Calculations on GeSiO4 (space group P63) with DFT-PBE yield a hole effective mass m$_{h}$* harmonically averaged over directions of 2.104 m_0.
Calculations on orthorhombic lanthanum dititanate (space group Cmc2$_{1}$) ((001) biaxial strain, ε$_{∥}$ = -2.25%, ε$_{⊥}$ = 0) with rev-vdW-DF2 yield a hole effective mass m$_{h}$* harmonically averaged over directions of 2.163 m_0, an energy difference ΔE with respect to the unstrained lattice of 15.46 meV/atom and a ⟨σ$_{∥}$⟩ (tension positive) of -9.126 GPa.
With DFT-PBEsol, we obtain for InGaAl2P4 (space group R3m) (-1.5% axial strain in the [0001] direction) a cell volume per atom of 21.4 Å³ per atom.
Calculations on aluminum orthotantalate (AlTaO$_{4}$) (space group Cmmm) ((100) biaxial strain, ε$_{∥}$ = +2%, ε$_{⊥}$ = 0) with DFT (LDA) yield an energy difference ΔE with respect to the unstrained lattice of 14.75 meV/atom and a ⟨σ$_{∥}$⟩ (tension positive) of 11.88 GPa.
Calculations on NbWSe4 (space group P-6m2) with GFN1-xTB (tight binding) yield a cell volume per atom of 18.3 Å³ per atom.
With DFT-PBE, we obtain for YScSb4 (space group Amm2) (at 0.5 GPa) a largest Sb–ligand distance in the first coordination shell of 3.775 angstrom and a relative volume variation of -0.863 %.
With PET-MAD-S 1.6 (machine-learned potential), we obtain for CaMgNH (space group I-4m2) a formation energy from the elements of -0.74 eV/atom.
Calculations on Ba$_{3}$HfSn$_{2}$O$_{9}$ (barium hafnium tin oxide) (space group P4/mmm) (in the Sr$_{3}$HfSn$_{2}$O$_{9}$ lattice) with DFT-PBEsol yield a hole effective mass m$_{h}$* harmonically averaged over directions of 1.775 m_0.
Calculations on CdSnS$_{2}$ (cadmium tin sulfide) (space group P4mm) with optB88-vdW yield a formation energy from the elements of -0.48 eV/atom.
Calculations on Ca$_{2}$AlNbO$_{6}$ (calcium aluminum niobium oxide) (space group P4/mmm) with MACE-MPA-0 (machine-learned potential) yield a Hill-averaged shear modulus G$_{H}$ of 92.66 GPa, a VRH Young's modulus of 237.3 GPa, a c$_{11}$ of 358.5 GPa, a c$_{12}$ of 100.2 GPa, a c$_{13}$ of 103.6 GPa and a c$_{33}$ of 294.4 GPa.
With SevenNet-l3i5 (machine-learned potential), we obtain for lithium metaaluminate (LiAlO$_{2}$) (space group Cmmm) (in the LiGaO$_{2}$ lattice) a lowest zone-center optical phonon frequency (negative if imaginary) of 115.2 1/cm.
With non-SCC DFTB (tight binding), we obtain for silicon(IV) oxide (SiO$_{2}$) (space group Cc) a cell volume per atom of 14.3 Å³ per atom. Measurements on it find a volume of 14.74 Å³/atom (diffraction).
With r2SCAN+rVV10, we obtain for tantalum diboride (TaB$_{2}$) (space group P6$_{3}$/mmc) a cell volume per atom of 9.7 Å³ per atom. Measurements on TaB2 (P6/mmm) find a volume of 8.81 Å³/atom (diffraction).
With DFT-PBEsol, we obtain for C1 Hf1 N1 Ti1 (space group P4/mmm) a cell volume per atom of 10.8 Å³ per atom.
With DFT-r2SCAN, we obtain for copper zinc tin sulphide (Cu$_{2}$ZnSnS$_{4}$) (space group Pmn2$_{1}$) a unit-cell edge length a of 7.606 angstrom, a lattice constant b of 6.613 angstrom, a unit-cell parameter c of 6.305 angstrom, a mass density of 4.602 g/cm3, an average nearest-neighbor distance of 2.316 angstrom and a shortest distance between tin and a neighbouring atom of 2.428 angstrom. Experiment gives Cu2ZnSnS4 (kesterite, I-4) a density of 4.6 g/cm³ (X-ray density from cell and atomic weights, approximate).
With PET-OMat-S (machine-learned potential), we obtain for ordered AlAs$_{0.4}$Sb$_{0.6}$ (space group R3m) a bulk elastic modulus of 55 GPa.
Calculations on PbSiGe2 (space group P-4m2) with DFT-r2SCAN (remark: doubtful) yield an electronic DOS in a window of about ±0.2 eV centered on the Fermi energy of 0.052 states/eV per atom.
With DFT-PBE, we obtain for M'-yttrium orthotantalate (external pressure of 15 GPa) a calculated energy gap of 4.04 eV. Experiment gives YTaO4 (P2/c) an optical gap of 5.1 eV (at an unstated temperature, from absorption and luminescence, on a powder).
With DFT-PBEsol, we obtain for Ge1 S3 Se1 Sn1 (space group P1) (+1.5% equibiaxial strain in (001)) (remark: doubtful) a hole effective mass m$_{h}$* harmonically averaged over directions of 0.533 m_0.
Calculations on intermetallic IrPt (space group Pm$\bar{3}$m) with DFT-PBEsol yield a formation energy from the elements of 0.42 eV/atom.
With revPBE, we obtain for zinc silicon diphosphide (ZnSiP$_{2}$) (space group Pmm2) a ΔE relative to the I$\bar{4}$2d configuration of 51.88 meV/atom.
With AM05, we obtain for NiCu4 (space group R-3m) (+1.2% uniaxial strain along [0001]) an electronic DOS in a window of about ±0.2 eV centered on the Fermi energy of 0.470 states/eV per atom.
Calculations on Ge1 Si1 W1 (space group I4mm) ((001) biaxial strain, ε$_{∥}$ = -3%, ε$_{⊥}$ = 0) with DFT-PBEsol yield an electronic DOS in a window of about ±0.2 eV centered on the Fermi energy of 0.168 states/eV per atom, an average Fermi velocity of 5.355 10⁵ m/s, an energy difference ΔE with respect to the unstrained lattice of 46.93 meV/atom and a ⟨σ$_{∥}$⟩ (tension positive) of -18.41 GPa.
With DFT-PBE, we obtain for MgZnHgTe$_{3}$ (magnesium zinc mercury telluride) (space group C222) (remark: doubtful: it includes the strain energy of another functional's geometry) a ΔE relative to the Imm2 configuration of 0.562 meV/atom.
With DFT-HSE06, we obtain for AlIn3N4 (space group Cm) (-2.25% biaxial strain in the (010) plane, other dimensions held) a calculated lowest direct bandgap of 1.702 eV.
With DFT-PBE, we obtain for ordered Mo$_{0.5}$W$_{0.5}$N (space group Imm2) a cell volume per atom of 10.3 Å³ per atom.
With DFT-PBEsol, we obtain for ordered Ge$_{0.75}$Si$_{0.25}$ (space group P6$_{3}$mc) a lowest zone-center optical phonon frequency (negative if imaginary) of 50.23 1/cm.
Calculations on Cd3 Se2 Te2 Zn1 (space group Pm) with DFT-PBEsol yield a unit-cell edge length a of 7.141 angstrom, a lattice constant b of 4.366 angstrom, a unit-cell parameter c of 7.598 angstrom, a mass density of 5.718 g/cm3, an average nearest-neighbor distance of 2.591 angstrom and a conventional unit-cell parameter β of 90.07 °.
Calculations on ordered W$_{0.25}$Mo$_{0.75}$Se$_{2}$ (space group Pm) with r2SCAN+D3(BJ) yield a mass density of 7.272 g/cm3, an average nearest-neighbor distance of 2.536 angstrom, a unit-cell edge length a of 5.923 angstrom, a lattice constant b of 3.296 angstrom, a unit-cell parameter c of 12.94 angstrom and a conventional unit-cell parameter β of 94.13 °.
Calculations on NbPtSi (space group F-43m) with DFT (LDA) yield a cell volume per atom of 17.2 Å³ per atom. As measured, NbPtSi (Pnma) has a volume of 15.00 Å³/atom (diffraction).
Calculations on ordered Sn$_{0.5}$Si$_{0.5}$C (space group P6$_{3}$mc) (P3m1 ordered phase, 50% dissimilar pairs) with DFT-PBE yield a cell volume per atom of 13.3 Å³ per atom.
Calculations on ZrHf3O8 (space group C222) with DFT-PBE yield a calculated energy gap of 4.24 eV.